Compound  Symmetry  System  Theory  Result  experimental value
ordered Pt2Ge0.25Si0.75  P2/m  -0.5% biaxial strain in the (001) plane  DFT (PBEsol)  lattice constant a 4.081 Å; lattice constant b 5.544 Å; lattice constant c 8.244 Å; density 15.34 g/cm³; mean distance to the nearest neighbour 2.455 Å; shortest distance from Si to its first shell of neighbours 2.437 Å  -
Cu3CSe  Amm2  -  DFT (PBE)  lattice constant a 3.985 Å; lattice constant b 6.134 Å; lattice constant c 5.338 Å; density 7.168 g/cm³; mean distance to the nearest neighbour 2.118 Å  -
PbSi3C2Ge2  Cmm2  -2% uniaxial strain along [001]  r2SCAN meta-GGA  lattice constant a 6.379 Å; lattice constant b 7.954 Å; lattice constant c 5.265 Å; density 5.728 g/cm³; mean distance to the nearest neighbour 2.104 Å; shortest distance from Pb to its first shell of neighbours 2.501 Å  -
GaAlLa2O6  R-3  at 5 GPa  DFT (PBE)  lattice constant a 5.455 Å; lattice constant c 13.20 Å; density 6.888 g/cm³; mean distance to the nearest neighbour 2.018 Å; shortest distance from Ga to its first shell of neighbours 1.983 Å; longest distance from Ga to its first shell of neighbours 1.983 Å  -
ordered WSe1.5S0.5  -  2D sheet, +2% uniaxial strain along a shortest lattice vector  DFT (PBE)  lattice constant a 6.701 Å; lattice constant b 11.34 Å; mean distance to the nearest neighbour 2.481 Å; height between the outermost atoms 3.432 Å; shortest distance from W to its first shell of neighbours 2.409 Å; longest distance from W to its first shell of neighbours 2.567 Å  -
AgPt  P-6m2  +0.75% uniaxial strain along [0001]  DFT (PBEsol)  lattice constant a 2.752 Å; lattice constant c 4.790 Å; density 16.01 g/cm³; mean distance to the nearest neighbour 2.752 Å; shortest distance from Pt to its first shell of neighbours 2.752 Å; longest distance from Pt to its first shell of neighbours 2.874 Å  -
RbBa4Sb3O  I4/mcm  -1% biaxial strain in the (001) plane  DFT (PBE)  lattice constant a 8.963 Å; lattice constant c 16.76 Å; density 5.012 g/cm³; mean distance to the nearest neighbour 2.876 Å; shortest distance from O to its first shell of neighbours 2.546 Å; longest distance from O to its first shell of neighbours 2.546 Å  unstrained RbBa4Sb3O (I4/mcm): a = 8.937 Å (X-ray diffraction)
ordered Mg0.5Zn0.5O  P3m1  +2% biaxial strain in the (0001) plane  DFT (PBEsol)  lattice constant a 3.333 Å; lattice constant c 4.994 Å; density 4.207 g/cm³; mean distance to the nearest neighbour 1.987 Å; shortest distance from Zn to its first shell of neighbours 1.992 Å; longest distance from Zn to its first shell of neighbours 1.995 Å  -